Computed values

PbSnTe2 (R3m), -2.4% uniaxial strain along [1-100]
functional: DFT-PBEsol
remark: without LO-TO splitting
ω_max(Γ): 130 cm⁻¹
experiment: unstrained Pb0.5Sn0.5Te (alloy, cubic rocksalt, Fm-3m): highest zone-centre phonon 41.13 cm⁻¹ (300 K, inelastic neutron scattering)

rhombohedral scandium aluminum nitride Sc₃Al₂N₅ (No. 166), +3% biaxial strain in the (0001) plane
functional: DFT-HSE06
calculated bandgap energy: 1.55 eV

trigonal Pb₃Mg₃Se₅Te (No. 156)
functional: DFT-HSE06
atomic volume: 33.7 Å³/atom

tetragonal CoSi₂ (cobalt disilicide) (No. 140), at 4.5 GPa
functional: DFT-r2SCAN
atomic volume: 11.6 Å³/atom
experiment: CoSi2 (Fm-3m) at ambient pressure: volume 12.87 Å³/atom (diffraction)

cubic lithium nickel antimonide LiNi₄Sb (No. 216)
functional: DFT-r2SCAN
atomic volume: 12.6 Å³/atom

orthorhombic CdSO₄ (cadmium sulfate) (No. 63), on the lattice of CaSO4
functional: HSE06+BSE
refractive index at λ = 589 nm from the Bethe–Salpeter equation: 1.824

CsRbLi2Mg2O4 (Cm)
functional: DFT-PBEsol
remark: doubtful
orientationally averaged effective hole mass (harmonic average): 2.348 m_0

orthorhombic RuP₄ (ruthenium tetraphosphide) (No. 20)
functional: DFT-HSE06
calculated minimum direct energy gap: 1.954 eV
experiment: RuP4 (r, CdP4 type, P21/c): band gap 0.38 eV (powder, 300 to 500 K, thermal gap, twice the resistivity activation energy, resistivity vs temperature)

AuGaSSe (Cm)
functional: optB88-vdW
DOS within ~0.2 eV of EF: 0.237 states/eV per atom

MgCdZn2Te4 (R3m)
functional: DFT-r2SCAN
remark: without LO-TO splitting
ω_max(Γ): 277 cm⁻¹

monoclinic Ag₂HgSnS₃Se (No. 8), +2% uniaxial strain along [010], other dimensions held
functional: r²SCAN+SOC
energy relative to the unstrained structure: 2.335 meV atom⁻¹
applied uniaxial stress (σ > 0 for tension): 1.458 GPa

rhombohedral yttrium indium copper oxide Y₃InCu₄O₈ (No. 166)
functional: DFT-PBEsol
calculated bandgap energy: 1.81 eV